At the PET-OMAD-S (machine-learned potential) level, GaTaCGe in R3m (remark: without LO-TO splitting) shows a top optical phonon of 635 cm⁻¹. At the PET-OMat-S (machine-learned potential) level, Fe3Pb in Fm-3m (remark: without LO-TO splitting) shows a top optical phonon of 205 cm⁻¹. At the DFT-LDA level, GeSSe in P-3m1 (remark: without LO-TO splitting) shows a top optical phonon of 381 cm⁻¹. According to DFT (PBE), Ca6PAsCl6 in P4/mmm (remark: without LO-TO splitting) has a top optical phonon of 279 cm⁻¹. At the PET-OMAD-S (machine-learned potential) level, a 2D form of CuTe (strained +1% along both in-plane axes) (remark: without LO-TO splitting) shows a top optical phonon of 201 cm⁻¹. According to MACE-MPA-0 (machine-learned potential), L10 NiFe (+2% axial strain in the [001] direction) (remark: without LO-TO splitting) has a top optical phonon of 247 cm⁻¹. According to DFT (PBEsol), W2IrPt in Pmm2 (remark: without LO-TO splitting) has a top optical phonon of 192 cm⁻¹. At the PET-OMat-S+D3(BJ) (machine-learned potential) level, In3GaSe4 in P3m1 (remark: without LO-TO splitting) shows a top optical phonon of 253 cm⁻¹. According to Vashishta (force field), WZ InP (remark: without LO-TO splitting) has a top optical phonon of 358 cm⁻¹. As measured, InP (F-43m) has a highest zone-centre phonon of 304 cm⁻¹ (at room temperature, by Raman scattering, on a single crystal). At the DFT (PBE) level, orthorhombic BaTiO3 (+3% axial strain in the [100] direction) (remark: without LO-TO splitting) shows a top optical phonon of 523 cm⁻¹. Experimentally, unstrained BaTiO3 (Amm2) has a highest zone-centre phonon of 532 cm⁻¹ (Raman scattering). At the r2SCAN+rVV10 level, ZrTe2 in P-3m1 (under biaxial strain of +2.25% in the (0001) plane) (remark: without LO-TO splitting) shows a top optical phonon of 207 cm⁻¹. At the DFT (PBE) level, Ge3Si in P-3m1 (-0.8% axial strain in the [0001] direction) (remark: without LO-TO splitting) shows a top optical phonon of 385 cm⁻¹. At the rigid-ion Morse (force field) level, SrCaZr2O6 in P4/mmm (remark: without LO-TO splitting) shows a top optical phonon of 920 cm⁻¹. At the DFT (PBE) level, AuScAg2 in Fm-3m (in the AuScZn2 lattice) (remark: without LO-TO splitting) shows a top optical phonon of 236 cm⁻¹. At the RPBE level, zinc-blende InAs in F-43m (remark: without LO-TO splitting) shows a top optical phonon of 192 cm⁻¹. When InAs (F-43m) is measured, the highest zone-centre phonon is 221.8 cm⁻¹ (polycrystal, 295 K, micro-Raman). According to PET-MAD-S 1.6 (machine-learned potential), K2AgBr3 in P-3m1 (remark: without LO-TO splitting) has a top optical phonon of 162 cm⁻¹. At the PET-OMat-S (machine-learned potential) level, NaCrF3 in Cmcm (remark: without LO-TO splitting) shows a top optical phonon of 491 cm⁻¹. According to PET-OMat-S+D3(BJ) (machine-learned potential), Sr3NCl3 in Pm-3m (remark: without LO-TO splitting) has a top optical phonon of 243 cm⁻¹. At the MACE-MPA-0 (machine-learned potential) level, TiCo2Ag in P4/mmm (remark: without LO-TO splitting) shows a top optical phonon of 260 cm⁻¹. At the DFT (PBE) level, TiO2 in Fd-3m (under an applied pressure of 3 GPa) (remark: without LO-TO splitting) shows a top optical phonon of 1015 cm⁻¹. As measured, TiO2 (rutile, P42/mnm) at ambient pressure has a highest zone-centre phonon of 826 cm⁻¹ (Raman). At the PET-MAD-S 1.6 (machine-learned potential) level, GeSi2 in Imm2 (remark: without LO-TO splitting) shows a top optical phonon of 482 cm⁻¹. According to PET-MAD-S 1.6 (machine-learned potential), SrPd2As2 in I4/mmm (under an applied pressure of 8 GPa) (remark: without LO-TO splitting) has a top optical phonon of 249 cm⁻¹. According to PET-OMAD-S (machine-learned potential), NbAs in I4_1md (remark: without LO-TO splitting) has a top optical phonon of 272 cm⁻¹. Experiment gives it a highest zone-centre phonon of 275 cm⁻¹ (body-centred tetragonal, non-centrosymmetric (C4v), single crystal, 300 K, Raman spectroscopy). At the GFN1-xTB (tight binding) level, SiGe7 in P3m1 (remark: without LO-TO splitting) shows a top optical phonon of 316 cm⁻¹.